Calculated properties

crystal  symmetry  case  functional  result  observed
niobium monoxide (NbO)  P-6m2  -  PBE  theoretical energy band gap 0.00 eV  NbO (NaCl type, Pm-3m): band gap = 0 eV (a metal, no gap)
CoMnO4  P-421m  -  r2SCAN  average volume per atom 8.8 A^3/atom  -
RbK2NpO4  Pmna  -  r2SCAN  average volume per atom 22.6 A^3/atom  -
MgBe5N4  P63mc  -  PBE  bulk modulus K 191 GPa  -
LuCo2InO6  Pmn21  no spin  r2SCAN  volumetric mass density 8.49 g/cm³; cohesive energy (E_coh) 5.36 eV atom⁻¹  -
monoclinic hafnium oxide  P21/c  non-spin-polarized  PBE  theoretical Eg (direct) 4.11 eV  HfO2 (monoclinic, P21/c): smallest direct gap = 5.61 eV (powder, 300 K, diffuse reflectance)
Cs5Nb2S4Cl9  Immm  -  PBE  volumetric mass density 3.26 g/cm³; decomposition energy (negative if stable) -22 meV per atom; cohesive energy (E_coh) 3.70 eV atom⁻¹  -
SiC2F5  P1  -  r2SCAN+rVV10  magnetic moment per atom 0.00 Bohr magnetons per atom  -
K4Ge2Os2O11  R-3m  -  r2SCAN  magnetic moment per atom 0.00 Bohr magnetons per atom  -
ZrIrSb  F-43m  start: r²SCAN  GW (G0W0 from r2SCAN)  theoretical energy band gap 1.91 eV  optical gap = 1.9 eV (diffuse reflectance)
Ca2MnCuSi2  Pccm  -  r2SCAN  magnetic moment per atom 0.00 Bohr magnetons per atom  -
Mg2HgF6  Pnma  -  r2SCAN  magnetic moment per atom 0.00 Bohr magnetons per atom  -
Cs2CaVF6  Fm-3m  -  r2SCAN+U  shear elastic modulus 35 GPa; modulus of elasticity 89 GPa  -
NiVO(PO4)  C2/c  -  PBE+U  average volume per atom 11.3 A^3/atom  -
LiEu2CuSb2  P-3m1  -  r2SCAN  theoretical energy band gap 0.00 eV  -
Rb3Mg2Cl2F9  I4/mmm  -  r2SCAN+rVV10  volumetric mass density 3.66 g/cm³; decomposition energy (negative if stable) 19 meV per atom; cohesive energy (E_coh) 3.82 eV atom⁻¹  -
Mn3As2  P42/mcm  -  r2SCAN  volumetric mass density 5.12 g/cm³; decomposition energy (negative if stable) 12 meV per atom; cohesive energy (E_coh) 3.50 eV atom⁻¹  -
YFeCo2  R-3m  -  r2SCAN  average volume per atom 14.9 A^3/atom  -
CdTe  I4/mmm  -  PBE  volumetric mass density 4.46 g/cm³; decomposition energy (negative if stable) 130 meV per atom; cohesive energy (E_coh) 1.92 eV atom⁻¹  CdTe (F-43m): density = 5.86 g/cm³ (300 K), cohesive energy = 99 kcal/mol
Ca6Cu2Sn7  C2/m  -  PBE  volumetric mass density 4.89 g/cm³; decomposition energy (negative if stable) -12 meV per atom; cohesive energy (E_coh) 3.26 eV atom⁻¹; DOS(EF) 0.34 per eV per atom  -
Zn3W5N8  R3m  -  r2SCAN  magnetic moment per atom 0.13 Bohr magnetons per atom  -
Ag4U3O10  Cmmm  -  r2SCAN+U  volumetric mass density 7.79 g/cm³; DOS(EF) 0.043 per eV per atom  -
TlAsTeO6  Imma  -  HSE06  theoretical Eg (direct) 2.80 eV  -
Cr2P  P-62m  no spin  r2SCAN  heat of formation -0.15 eV atom⁻¹  -
Y4C3  I-43d  -  diffusion Monte Carlo on cohesion (with LDA's fixed nodes)  E_coh (DMC) 6.22 eV atom⁻¹  -
EuBiGeO6  P312  -  r2SCAN+rVV10  largest atom-resolved magnetic moment 5.97 μ_B; magnetization 0.59 T; ferromagnetic stabilization energy relative to the lowest competing magnetic order 2 meV per magnetic atom  -
NaBeP  P4/nmm  -  DD-RSH-CAM  theoretical energy band gap 2.52 eV  -
Mn3SeS2  Imm2  -  r2SCAN  volumetric mass density 3.80 g/cm³; decomposition energy (negative if stable) 5 meV per atom; cohesive energy (E_coh) 4.08 eV atom⁻¹  -
LiI7O18  P3  -  r2SCAN+rVV10  volumetric mass density 4.98 g/cm³; decomposition energy (negative if stable) 34 meV per atom; cohesive energy (E_coh) 2.83 eV atom⁻¹  -
scandium vanadate (ScVO4)  Cmcm  -  r2SCAN+U  theoretical Eg (direct) 3.49 eV  ScVO4 (I41/amd): optical gap = 3.49 eV (77 K, lowest band of the luminescence excitation spectrum)
BeB11C3  Cm  -  r2SCAN  magnetic moment per atom 0.00 Bohr magnetons per atom  -
HoThSe2  R-3m  -  r2SCAN  shear elastic modulus 42.3 GPa; modulus of elasticity 110 GPa  -